First-principles data

DFT-r2SCAN predicts that hexagonal Hg$_2$Y (P6/mmm) has a net spin moment of 0.08 Bohr magnetons per atom.
rev-vdW-DF2 predicts that orthorhombic palladium(IV) oxide (PdO$_2$) (Pnnm) has a heat of formation of -0.49 eV/atom.
HSE06 with spin-orbit coupling, on the junction's k-mesh gives rhombohedral Ga$_2$O$_5$Zn$_2$ (R3m) a computed SOC-included band gap of the junction's host crystal of 2.99 eV.
HSE06+D3 predicts that trigonal Be$_2$Mg$_3$P$_2$S$_2$ (P$\bar{3}$m1) has a computed direct band gap of 3.35 eV, a volumetric mass density of 2.67 g/cm³ and an energy relative to competing phases of 15 meV atom⁻¹.
r2SCAN+U predicts that Cr2TcO6 (P42/mnm) has a shear modulus of 117 GPa and a modulus of elasticity of 301 GPa.
PBEsol, with HSE06's band energies gives tetragonal ordered CdTe$_{0.25}$Se$_{0.25}$S$_{0.5}$ (I$\bar{4}$2m) a ρ$_{acoustic}$/ρ$_{total}$ for holes, to the nearest 5% of 5 %, a momentum scattering time of holes of 28 fs, a μ$_h$ along c (tetragonal, trigonal or hexagonal) of 47 cm² V⁻¹ s⁻¹, a hole mobility along the highest-mobility axis (full matrix elements) of 83 cm² V⁻¹ s⁻¹, a magnitude of the Seebeck coefficient at a hole concentration of 10¹⁸ cm⁻³ in that model of 410 μV K⁻¹ and a hole DOS effective mass from the HSE06 band structure of 0.58 m0.
DFT-r2SCAN predicts that orthorhombic Fe$_3$HfSb$_3$Ta$_2$ (Imm2) (wavelength: 827, thickness: 10) has a b* value of -2, a C* of 3, an α$_{sol}$ (flat surface) of 56 %, a luminous transmittance in daylight (10 nm film) of 19 %, a spectral width of the hyperbolic region of 0.00 eV and a difference in reflectivity between polarization directions at a wavelength of 827 nm of 3 points.
DFT-r2SCAN predicts that a (110) slab of cubic PtZn$_3$ (Pm$\bar{3}$m) has a surface formation energy of 1.15 J m⁻².
self-consistent phonons (a learned potential corrected by r2SCAN, on DFT's structure as the potential relaxed it when warm) predicts that ReB2-type ruthenium diboride (temperature: 300) has a minimum static SCPH frequency in the supercell at 300 K with a machine-learned potential corrected to r2SCAN of 110 1/cm, a lowest cell-doubling ω$_{static}$ (SCPH, 300 K, r2SCAN-corrected MLP) of 110 1/cm, a static frequency of the lowest Γ-point optical phonon at 300 K from SCPH with an r2SCAN-corrected potential of 173 1/cm, a σ^A (300 K, SCPH, r²SCAN-corrected MLIP, incl. zero-point motion) of 0.18, a SCPH atomic volume at 300 K using an r2SCAN-corrected potential of 8.95 Å³ per atom and a SCPH phonon free energy at 300 K using a machine-learned potential corrected to r2SCAN of 72.7 meV atom⁻¹. Experiment gives RuB2 (Pmmn) a volume of 8.97 Å³/atom (diffraction).
DFT-r2SCAN gives LiZr3N4 (Pm-3m) a smallest principal plasma frequency ħω_p of 5.06 eV, a ratio of the second-largest to the largest principal plasma energy of 1, an α$_{sol}$ (flat surface) of 53 %, a luminous transmittance in daylight (200 nm film) of 21 %, a negative of the ratio of the real to the imaginary part of the permittivity at 555 nm of 0.00 and a R at 555 nm of 16 %.
DFT-HSE06 predicts that orthorhombic Cs$_2$PbSi (Ibca) has a computed direct band gap of 1.17 eV, a bandgap calculated with spin–orbit coupling (SOC) of 1.07 eV, a volumetric mass density of 4.73 g/cm³ and an energy relative to competing phases of 77 meV atom⁻¹.
r2SCANh predicts that monoclinic AcPSe$_3$ (P2$_1$/m) has a net spin moment of 0.00 Bohr magnetons per atom.
r2SCAN+U with the gap of HSE06, with independent particles predicts that scheelite-type lead molybdenum oxide has a film extinction coefficient at 248 nm of 0.64 and an optical constant n of the film at a wavelength of 248 nm of 2.88.
DFT-r2SCAN gives cubic La$_3$O$_6$Y (Ia$\bar{3}$) a r2SCAN Boltzmann-transport lattice thermal conductivity κ$_l$ along the best-conducting direction at 300 K of 6.42 W/mK.
vdW-DF-cx gives TiSe2S (P21/m) a heat of formation of -0.94 eV/atom.
DFT-r2SCAN predicts that the (211) surface of W3Al (Fm-3m) has a surface formation energy of 2.83 J m⁻².